NaNH2 in I-4; r²SCAN; compression modulus 12 GPa
Cs2TlYI6 in Fm-3m; HSE06, on the structure from HSEsol; ion-clamped dielectric constant from the HSE06 hybrid functional 3.59
Cs2BeTe2 in Ibam; r²SCAN+rVV10; ΔHf -1.00 eV/atom
Pa₂NTe₂ in P3̄m1, No. 164; vdW-DF-cx; crystallographic density Dx 9.84 g cm⁻³; energy above the lowest-energy combination of other phases 236 meV/atom; density of states at the Fermi level 1.22 per eV per atom
AuTlTe in Pmma, No. 51; rev-vdW-DF2; volume per atom 30.8 Å³ per atom
CuLaGeSe₄ in I4̄, No. 82; r²SCAN+rVV10; net magnetic moment μ 0.00 μB per atom
BiCa₂H in I4̄2d, No. 122, without spin polarization; GGA-PBE; volume per atom 25.5 Å³ per atom
huntite-type lanthanum iron borate; r²SCAN+U; volume per atom 10.3 Å³ per atom [measured: volume 10.09 Å³/atom (diffraction)]